Calculated properties

ZnGa6SiN8 (space group Pm), at 3 GPa | PBE0@PBE | calculated energy band gap 3.9 eV
GeSi2O6 (space group C222, orthorhombic), +0.8% [001] uniaxial strain | DFT (PBE) | calculated energy band gap 4.4 eV
Cd7SSe6 (space group Imm2, orthorhombic) | mBJ | calculated energy band gap 2.0 eV
RbKSn2O3 (rubidium potassium tin oxide) (space group R-3m, rhombohedral), +1% biaxial strain parallel to (0001) | HSE06@PBE | calculated energy band gap 1.7 eV
GeSb2S4 (space group R3m, rhombohedral), (0001)-plane biaxial strain: -2.4%, cell clamped out of plane | rev-vdW-DF2 | calculated energy band gap 0.0 eV
CdSnO3 (cadmium metastannate) (space group R32, rhombohedral), +2.25% [1-100] uniaxial strain | DFT (PBE) | calculated energy band gap 0.5 eV [experimental value: unstrained CdSnO3 (Pnma): band gap 3.0 eV (powder)]
V2Hf3CN4 (space group R-3m, rhombohedral) | WC | calculated energy band gap 0.0 eV
Ba4PbSn5O15 (barium lead tin oxide) (space group P4/mmm, tetragonal), lattice fixed to that of Ba4PbTi5O15 | WC | calculated energy band gap 1.7 eV
Ge2BiGa3S8 (space group C222, orthorhombic) | DFT (PBEsol) | calculated energy band gap 0.0 eV
cubic strontium fluoride (space group Fm-3m, cubic) | GW (G0W0@PBE) | calculated energy band gap 10.2 eV
Ru3Al4 (space group Cm) | r2SCAN meta-GGA | calculated energy band gap 0.0 eV
NaMgSb (sodium magnesium antimonide) (space group P4/nmm, tetragonal), lattice fixed to that of NaMgBi | DFT (PBEsol) | calculated energy band gap 1.0 eV
GaAl3N4 (space group P-43m), +3.6% shear strain between [001] and [110] | PBEsol0 | calculated energy band gap 5.1 eV [experimental value: Al0.75Ga0.25N (alloy, wurtzite, P63mc): band gap 5.25 eV (film, 300 K, deep-UV photoluminescence)]
La2ScAlO6 (lanthanum scandium aluminum oxide) (space group Fm-3m, cubic) | LDA (VWN) | calculated energy band gap 3.2 eV
CoCl2 (cobalt chloride), sheet, uniaxial strain of +0.75% parallel to the shortest primitive vector | DFT (PBEsol) | calculated energy band gap 0.0 eV
TiPt3S4Se4 (space group P2/m) | rVV10 | calculated energy band gap 0.0 eV